rhombohedral LaB3C3 in R3m, rhombohedral; DFT-PBEsol; volume 10 Å³ per atom
LiZn in Pm-3m; PET-OMat-S (machine-learned potential); volume 15 Å³ per atom; vs measured: LiZn (Fd-3m): volume 15.14 Å³/atom (diffraction)
ramsdellite manganese dioxide in Pnma, orthorhombic, ε_biax = -1.5% in the (001) plane; DFT-PBE; volume 10 Å³ per atom; vs measured: unstrained MnO2 (Pnma): volume 9.96 Å³/atom (diffraction)
monoclinic Sb2As2Se3Te3 in Pm, monoclinic, +2.4% axial strain in the [100] direction; PBE+D3(BJ); volume 28 Å³ per atom
tetragonal calcium titanate in P4mm, tetragonal; r²SCAN+D3(BJ)-ATM; volume 12 Å³ per atom; vs measured: CaTiO3 (Pnma): volume 11.18 Å³/atom (298 K, diffraction)
orthorhombic Al5B2P7 in Imm2, orthorhombic; DFT-PBEsol; volume 18 Å³ per atom
monoclinic W2Mo2Se7Te in Cm, monoclinic; GFN1-xTB (tight binding) (remark: doubtful: it relaxed to a cell whose proportions differ from the given one's by over 8%); volume 19 Å³ per atom
tetragonal TaCo2 in I4/mmm, tetragonal, pressure: 9 GPa; EAM (force field); volume 12 Å³ per atom; vs measured: TaCo2 (Fd-3m) at ambient pressure: volume 12.59 Å³/atom (diffraction)
monoclinic Ni2AgCu3 in Pm, monoclinic, ε_biax = -1.2% in the (001) plane; DFT-PBEsol; volume 12 Å³ per atom
orthorhombic Sc2InGaN4 in Cmmm, orthorhombic; DFT-PBE; volume 12 Å³ per atom
tetragonal Sr2TiNbO6 in P4/mmm, tetragonal, ε_biax = -3% in the (001) plane; DFT-PBE; volume 12 Å³ per atom
ZrTaNb2N4 in P-6m2, +1.5% uniaxial strain along [0001]; DFT-PBEsol; volume 11 Å³ per atom
tetragonal CrMoO6 in P4/mbm, tetragonal; DFT (r2SCAN); volume 12 Å³ per atom
Zr3TiSe8 in Pmm2; DFT (r2SCAN); volume 28 Å³ per atom
hexagonal Y2MnCoO6 in P-6m2, hexagonal; DFT-PBEsol (remark: not the ground state); volume 12 Å³ per atom
CdHg4Se5 in I-4m2; PW91; volume 31 Å³ per atom
monoclinic CdMn5Te6 in C2/m, monoclinic; MACE-MPA-0 (machine-learned potential) (remark: doubtful: it relaxed to a cell whose proportions differ from the given one's by over 8%); volume 25 Å³ per atom
CdZnSe2 in R3m; PBE+D4; volume 26 Å³ per atom
trigonal Sn5Ge7 in P3, trigonal; PET-OMAD-S (machine-learned potential); volume 28 Å³ per atom
monoclinic Ag5CuSb2 in Pm, monoclinic; PET-MAD-S 1.6 (machine-learned potential); volume 19 Å³ per atom
orthorhombic Ga3AsSb2 in Imm2, orthorhombic, ε_biax = +2.4% in the (001) plane; PBE+D3(BJ); volume 28 Å³ per atom
hexagonal Ge3Si in P-6m2, hexagonal, +1.5% axial strain in the [0001] direction; PET-OMAD-S (machine-learned potential); volume 22 Å³ per atom
CdGeO2 in P4/nmm; r²SCAN+rVV10; volume 14 Å³ per atom
tetragonal SrNbNi4O8 in P4/m, tetragonal; PBE+U; volume 12 Å³ per atom